{"formula": "KAsS2", "sg": "Cc", "xc": "r2SCAN+rVV10", "crystal density [g/cm3]": 2.71, "energy relative to competing phases [meV/atom]": -26, "cohesive energy of the solid [eV atom⁻¹]": 3.32}
{"formula": "CaAu2Si2", "sg": "I4/mmm", "xc": "r2SCAN+rVV10", "volume per atom [A^3/atom]": 19, "expt.": "volume 18.70 Å³/atom (diffraction)"}
{"formula": "NaBaBi", "sg": "P-62m", "xc": "r2SCAN+rVV10", "crystal density [g/cm3]": 5.61, "energy relative to competing phases [meV/atom]": -80, "cohesive energy of the solid [eV atom⁻¹]": 2.94}
{"formula": "Ba4In8AsP7", "sg": "P3m1", "xc": "r2SCAN+rVV10", "formation energy from the elements [eV atom⁻¹]": -0.8}